{"compound": "CrPd2Ag6", "space_group": "C2/m", "method": "DFT (PBEsol)", "volume per atom [A^3/atom]": 16}
{"compound": "C5H9NO3S", "space_group": "P1", "system": "external pressure of 1.5 GPa", "method": "rVV10", "volume per atom [A^3/atom]": 8, "expt.": "C5H9NO3S (P1) at ambient pressure: volume 9.70 Å³/atom (298 K, diffraction)"}
{"compound": "In4P3Bi", "space_group": "I-42m", "method": "DFT (PBEsol)", "volume per atom [A^3/atom]": 28}
{"compound": "PbSi6CGe6", "space_group": "Cm", "system": "(001)-plane biaxial strain: -1%", "method": "DFT (PBEsol)", "volume per atom [A^3/atom]": 20}